compound & symmetry & theory & remark & result & lab value \\
\hline
Rb2Bi2ZrSe6 & P-31m & HSE06 & - & calculated bandgap energy 2.10 eV & - \\
LiSr$_2$AlGe$_2$ & #44 & r²SCAN & - & ρ 3.82 g/cm³; energy of cohesion 3.32 eV atom⁻¹; Fermi-level density of states 0.36 per eV per atom & - \\
ZrFe5 & P63mc & r²SCAN & - & net spin moment 1.99 μ_B/atom & - \\
Ta$_2$MoOs & #225 & r²SCAN & - & ρ 16.60 g/cm³; ΔE vs. competing phases -93 meV/atom; energy of cohesion 7.87 eV atom⁻¹; Fermi-level density of states 0.249 per eV per atom & - \\
monoclinic PdBi$_2$ & - & r²SCAN & - & atomic volume 25.7 Å³ per atom & volume = 24.95 Å³/atom (diffraction) \\
KCuS & #62 & r²SCAN+rVV10 & - & net spin moment 0.00 μ_B/atom & - \\
LaBiOSe2 & P-3m1 & r²SCAN+rVV10 & - & net spin moment 0.00 μ_B/atom & - \\
LiMgAlF$_6$ & #163 & r²SCAN & - & elastic shear modulus 67.2 GPa; E-modulus 165 GPa & - \\
TbScSeS2 & Cmcm & r²SCAN & 4f moments left out & net spin moment 0.00 μ_B/atom & - \\
CrMnAs$_2$ & #31 & PBE & - & ρ 7.18 g/cm³; ΔE vs. competing phases 15 meV/atom; energy of cohesion 3.70 eV atom⁻¹; Fermi-level density of states 0.66 per eV per atom & - \\
Chevrel-phase PbMo$_6$Se$_6$S$_2$ & - & r²SCAN & - & atomic volume 21.1 Å³ per atom & - \\
KAuSe & #194 & r²SCAN & - & atomic volume 27.2 Å³ per atom & KAuSe (Cmcm): volume = 29.27 Å³/atom (diffraction) \\
MnSc$_2$VO$_6$ & #146 & r²SCAN & - & ΔH$_f$ -3.08 eV atom⁻¹ & - \\
KCuHg(CN)$_3$ & #166 & r²SCAN+rVV10 & - & net spin moment 0.00 μ_B/atom & - \\
NpFeSi$_2$ & #11 & r²SCAN & - & largest site-resolved magnetic moment 3.50 μB; saturation magnetisation μ_0M_s 0.00 T; Fermi-level spin polarization magnitude 0.0 %; energy of the lowest non-ferromagnetic order relative to the ferromagnetic state -15.7 meV per magnetic atom & - \\
BaSr$_2$CoO$_5$ & #140 & r²SCAN & - & ΔH$_f$ -2.46 eV atom⁻¹ & - \\
LaMoAsO & #129 & r²SCAN & - & net spin moment 0.00 μ_B/atom & - \\
CsVOF$_3$ & #100 & r²SCAN & - & atomic volume 16.3 Å³ per atom & CsVOF3 (Pbam): volume = 17.16 Å³/atom (150 K, diffraction) \\
AgPd$_3$S$_4$ & #223 & r²SCAN & - & elastic shear modulus 17 GPa; E-modulus 50 GPa & - \\
Mn$_2$TeO$_6$ & #149 & r²SCAN+rVV10 & - & ρ 5.63 g/cm³; ΔE vs. competing phases 53 meV/atom; energy of cohesion 4.65 eV atom⁻¹ & Mn2TeO6 (trirutile, P42/mnm): density = 5.69 g/cm³ (powder, 293 K, pycnometry) \\
BeNb$_2$N$_4$ & #82 & r²SCAN & - & calculated bandgap energy 1.26 eV & - \\
MgPd2Cd & I4/mmm & r²SCAN & - & elastic shear modulus 46 GPa; E-modulus 122 GPa & - \\
NbSe2F2 & C2/m & vdW-DF-cx & - & calculated difference between the minimum direct gap and the fundamental band gap of the freestanding monolayer 0.08 eV; depth of the highest occupied state below the vacuum level in an isolated layer 5.17 eV; vacuum-level shift from one side of a freestanding layer to the other 0.00 eV; calculated ΔE$_g$ (free-standing 1L − bulk) 0.39 eV; net sheet magnetisation of a free-standing layer 0 μB per nm² & - \\
Pt$_7$ZnSi & #38 & r²SCAN & - & elastic shear modulus 75 GPa; E-modulus 205 GPa & - \\
La$_4$Pb$_2$I & #122 & PBE & - & net spin moment 0.00 μ_B/atom & - \\
ScGa & #221 & r²SCAN & - & ΔH$_f$ -0.63 eV atom⁻¹ & - \\
NaBiO$_2$ & #15 & r²SCAN+rVV10 & - & B$_0$ 54 GPa & - \\
Ba2SrTaO6 & P1 & PBEsol & - & ρ 6.58 g/cm³ & - \\
Ca2B2O5 & P-1 & HSE06 & - & calculated bandgap energy 6.34 eV & - \\
Cs$_2$SbF$_5$ & #63 & r²SCAN+rVV10 & - & net spin moment 0.00 μ_B/atom & - \\
Sr3Ag2Zn4Ga6 & I4/mmm & r²SCAN & - & ΔH$_f$ -0.38 eV atom⁻¹ & - \\
KCoO$_2$ & #129 & r²SCAN+U & - & calculated bandgap energy 1.87 eV & - \\